Computed values

Task: estimate the PBEsol result for Ti3MoSi4 [Pm].
Answer: formation energy per atom -0.71 eV per atom

Q: What does r2SCAN give for HfZr2TiN4 [Pmm2]?
A: The cell parameter a is 3.175 Å, the lattice parameter b is 4.502 Å, the c lattice constant is 6.358 Å, the density is 8.495 g cm⁻³, the avg. NN distance rNN is 2.213 Å and the shortest Ti–X distance (X in the first shell) is 2.183 Å.

Q: What does r2SCAN give for A15 Nb3Ge [Pm-3n]?
A: The cell volume per atom is 17.0 Å³ per atom.
Experiment gives Nb3Ge (Pm-3n) a volume of 17.25 Å³/atom (diffraction).

Task: estimate the PBE result for CaAu2Si2 [I4/mmm] (at 6 GPa).
Answer: cell volume per atom 18.4 Å³ per atom
Experimentally, CaAu2Si2 (I4/mmm) at ambient pressure has a volume of 18.70 Å³/atom (diffraction).

Task: estimate the MACE-MPA-0+D3(BJ) (machine-learned potential) result for ordered CdS0.5Se0.5 [P3m1] (+0.5% uniaxial strain along [0001]).
Answer: cell volume per atom 27.1 Å³ per atom

Task: estimate the PBE result for a sheet of Sb2SeS2.
Answer: theoretical energy gap 1.79 eV

Task: estimate the PBE result for ordered CsGeCl1.5Br1.5 [Cm] (at 1 GPa).
Answer: harmonic mean of the directional hole effective masses 0.105 m0

Task: estimate the PET-OMAD-S (machine-learned potential) result for Cd2MgSe3 [P3m1] (+1.5% uniaxial strain along [1-100]).
Answer: total energy per atom referenced to zero strain 0.763 meV per atom and axial stress under uniaxial loading (tensile positive) 0.601 GPa

Q: What does PBE give for TaSiC2 [Pm]?
A: The cell volume per atom is 12.4 Å³ per atom.

Q: What does PBEsol give for Li2SrTa2Te7 [I4/mmm]?
A: The mean density of states in a window of roughly ±0.4 eV centred on EF is 0.460 states/eV per atom.

Task: estimate the HSE06@PBE result for ordered BaZr0.5Hf0.5O3 [P4/mmm] (on the lattice of Pb2ZrHfO6).
Answer: theoretical smallest direct gap 5.385 eV

Task: estimate the PBEsol+D3 result for t-tellurium (-1.5% biaxial strain in the (0001) plane).
Answer: total energy per atom referenced to zero strain 2.972 meV per atom and mean biaxial stress (tension positive) -0.936 GPa

Task: estimate the PBE0@PBE result for SnHfO3 [R-3] (-1.5% biaxial strain in the (0001) plane).
Answer: theoretical energy gap 3.68 eV

Task: estimate the r2SCAN result for stishovite (silicon dioxide) (remark: doubtful: it includes the strain energy of another functional's geometry).
Answer: formation energy per atom -2.87 eV per atom
In experiments on it, the formation enthalpy is -874.4 kJ/mol, or -3.0207 eV/atom (stishovite, 298 K).

Task: estimate the PBEsol result for Cs2InTiH6 [Fm-3m].
Answer: density 4.205 g cm⁻³, avg. NN distance rNN 2.211 Å, cell parameter a 8.821 Å and avg. NN distance at the Ti site (6 neighbors) 1.906 Å

Task: estimate the MACE-MPA-0 (machine-learned potential) result for HfZrTa2O8 [Pm].
Answer: formation energy per atom -3.14 eV per atom

Task: estimate the PBE result for titanium mononitride.
Answer: mean density of states in a window of roughly ±0.2 eV centred on EF 0.421 states/eV per atom, average Fermi velocity 7.090 10⁵ m/s, polycrystalline shear modulus in the Voigt-Reuss-Hill approximation 183.6 GPa, aggregate Young's modulus Y (VRH) 451.6 GPa, elastic constant C11 577.7 GPa and elastic constant C12 129.4 GPa
In experiments on it, the shear modulus is 210 GPa (polycrystal, 298 K), the Young's modulus is 343 GPa, the C11 is 625 GPa (cubic) and the C12 is 171 GPa (cubic).

Q: What does LDA give for PbMgSSe [P3m1]?
A: The theoretical energy gap is 0.89 eV.

Task: estimate the PBEsol result for a sheet of WCrO6 (+1% biaxial strain in its plane).
Answer: theoretical energy gap 0.91 eV

Q: What does SCAN give for Cu3SiTe [Pmmm]?
A: The theoretical energy gap is 0.00 eV.

Task: estimate the BLYP result for Ag4InGe [P-6m2].
Answer: mean density of states in a window of roughly ±0.2 eV centred on EF 0.328 states/eV per atom

Task: estimate the r2SCAN+rVV10 result for GaB4N3As2 [Cm].
Answer: theoretical smallest direct gap 1.753 eV

Task: estimate the LDA (VWN) result for CoBr2 [P-3m1].
Answer: total magnetic moment per atom 1.00 μB per atom

Q: What does rev-vdW-DF2 give for h-boron nitride [P6_3/mmc] (+1.6% uniaxial strain along [1-100], other dimensions held) (remark: doubtful)?
A: The harmonic mean of the directional hole effective masses is 0.967 m0.

Task: estimate the LDA result for Ru2Ir3Si10 [I4/mmm].
Answer: density 7.838 g cm⁻³, avg. NN distance rNN 2.442 Å, cell parameter a 3.926 Å, c lattice constant 29.14 Å and avg. NN distance at the Ir site (8 neighbors) 2.449 Å

Q: What does PET-MAD-S 1.6 (machine-learned potential) give for Ca2PtZn [Amm2] (+1.6% uniaxial strain along [010])?
A: The cell volume per atom is 24.5 Å³ per atom.

Q: What does r2SCAN give for Al [Fm-3m]?
A: The cell volume per atom is 15.9 Å³ per atom.
Measurements on it find a volume of 16.41 Å³/atom (diffraction).

Q: What does MACE-MPA-0 (machine-learned potential) give for ordered Sn0.5Si0.5Se2 [C2] (+0.5% biaxial strain in the (001) plane)?
A: The total energy per atom referenced to zero strain is 0.175 meV per atom and the mean biaxial stress (tension positive) is 0.168 GPa.

Task: estimate the r2SCAN result for AgCuAl3 [Cm] (+2.4% uniaxial strain along [100]).
Answer: mean density of states in a window of roughly ±0.2 eV centred on EF 0.310 states/eV per atom, total energy per atom referenced to zero strain 2.186 meV per atom and axial stress under uniaxial loading (tensile positive) 1.386 GPa

Task: estimate the PBE result for AgSi3 [P-6m2] (remark: without LO-TO splitting).
Answer: highest optical phonon frequency at Γ 210 cm⁻¹

Task: estimate the HSEsol result for cobalt(II) chloride [C2/m].
Answer: theoretical energy gap 3.85 eV
Experiment gives CoCl2 (R-3m) an optical gap of 3.35 eV (single crystal, charge-transfer absorption edge).

Q: What does r2SCAN give for Rb2CuSbCl6 [Fm-3m]?
A: The CBM effective mass is 0.37 m0.